Simulation summary

PbZnBiCl [P-6m2] (+2% biaxial strain in the (0001) plane, other dimensions held) was studied in DFT (LDA), where its electronic density of states near the Fermi level (within about 0.2 eV) equals 0.276 states/eV per atom. TiAl2 [Fm-3m] was studied in PET-OMat-S (machine-learned potential), where its lowest zone-center optical phonon frequency (negative if imaginary) equals 238.8 cm⁻¹. InGaO3 [R32] (-1.2% biaxial strain in the (0001) plane) was studied in HSE06@PBE, where its calculated band gap equals 3.0 eV. In experiments on unstrained InGaO3 (β-Ga2O3 type, C2/m), the band gap is 3.3 eV (approximate). ordered Zr0.5Hf0.5S2 [P-4m2] was studied in DFT-PBEsol, where its V/N equals 20 Å3/atom. ordered Hf0.25Ti0.75Si [Pm] (+1% biaxial strain in the (001) plane) was studied in DFT (r2SCAN), where its a-axis length equals 5.110 Å, its b equals 3.703 Å, its lattice parameter c equals 6.561 Å, its theoretical density equals 5.811 g/cc, its nearest-neighbor distance averaged over all atoms equals 2.514 Å and its shortest Ti–X distance (X in the first shell) equals 2.572 Å. Pb2ZrHfO6 [Pmm2] (+1% biaxial strain in the (001) plane) was studied in MACE-MPA-0 (machine-learned potential), where its V/N equals 15 Å3/atom. LaCuHf2O6 [P4/mmm] was studied in CHGNet 0.3.0 (machine-learned potential), where its modulus of rigidity (Hill average) equals 43.07 GPa, its VRH Young's modulus equals 119.4 GPa, its elastic tensor component C11 equals 283.8 GPa, its elastic tensor component C12 equals 91.94 GPa, its elastic tensor component C13 equals 131.8 GPa and its elastic tensor component C33 equals 302.4 GPa. Within DFT (r2SCAN), In3PAs2 [Pmm2] (-2% biaxial strain in the (001) plane) is found to have a V/N of 27 Å3/atom. rorisite (CaFCl) [P4/nmm] was studied in DFT-PBE, where its lowest zone-center optical phonon frequency (negative if imaginary) equals 123.3 cm⁻¹. Within DFT-PBE, LiScS2 [R3m] is found to have a V/N of 23 Å3/atom. Zr2InS3 [P-3m1] (at 0.5 GPa) was studied in revPBE, where its electronic density of states near the Fermi level (within about 0.2 eV) equals 0.469 states/eV per atom. Within DFT-PBE, Cr [Im-3m] is found to have an elastic tensor component C44 of 102.3 GPa, a Voigt-Reuss-Hill Poisson ratio ν_VRH of 0.290, a speed of sound (longitudinal, polycrystalline) of 7.575 km/s, a transverse wave speed cT in a polycrystalline solid of 4.116 km/s and a Debye temperature from elastic constants of 604.7 K. Measurements on it find a C44 of 99 GPa (bcc, 298 K), a Poisson's ratio of 0.21 (isotropic), a longitudinal speed of sound of 6.65 km/s (isotropic), a transverse speed of sound of 4005 m/s (293 K) and a Debye temperature of 630 K (compiled low-temperature limit).